MgSiAsP (I2_12_12_1) | r2SCAN+rVV10 | E_f -0.5 eV per atom
CuYBaS3 (Cmcm) | an optimally tuned hybrid with spin-orbit coupling | theoretical band gap 2.6 eV
Ga2Mn (P-1) | r²SCAN | largest local moment 3.47 μ_B | saturation magnetization 0.00 T | unsigned degree of spin polarisation at EF 0.00 % | magnetic energy difference ΔE = E_other − EFM (lowest-energy other order) -178 meV per magnetic atom
Al4CON2 (I-42m) | a thermal average over PBEsol's bands (fitted to HSE06's) | HSE06 conductivity effective mass of electrons 0.403 mₑ
Rh5Y (P6/mmm) | r²SCAN | volume per atom 17 A^3/atom [lab value: volume 16.38 Å³/atom (diffraction)]
CoSc2 (I4/mcm) | r²SCAN | magnetization M 0.0 μB/atom
Cd2HgCaSe4 (I-42m), temperature: 300 | Boltzmann equation in PBEsol | PBEsol-BTE ⟨κ_lat⟩ at 300 K 0.80 W m⁻¹ K⁻¹ | lattice thermal conductivity along the least conductive direction at 300 K (BTE, PBEsol) 0.75 W m⁻¹ K⁻¹ | PBEsol-BTE phonon thermal conductivity anisotropy factor (maximum/minimum) at T = 300 K 1.12 | mean frequency-normalised phonon broadening at 300 K from Boltzmann transport with the PBEsol functional 4.01 % | fraction of lattice thermal conductivity due to wave-like tunneling at 300 K from the Boltzmann transport equation with PBEsol 13.11 %
Nb19ZrBa8O36 (P4/mmm) | r2SCAN, for the best-conducting or the mean polarisation | photon energy at which the imaginary part of the interband dielectric function reaches 1 (highest-conductivity polarization or polarization average) 0.37 eV